Ca4N2ClI (R-3m), +2.4% biaxial strain in the (11-20) plane, other dimensions held by r2SCAN meta-GGA => lowest optical phonon frequency at Γ (imaginary shown as negative) 56.06 cm⁻¹
tetragonal BiBrO (No. 129) by HSE06+D3(BJ) => atomic volume 20.0 Å³ per atom [expt.: volume = 20.64 Å³/atom (diffraction)]